DFT results

As measured, Sb2SeTe2 (alloy, R-3m) has a band gap of 0.24 eV (300 K, infrared transmission). Sb$_{2}$SeTe$_{2}$ (No. 12) was studied in r2SCAN0, where its calculated band gap equals 0.89 eV.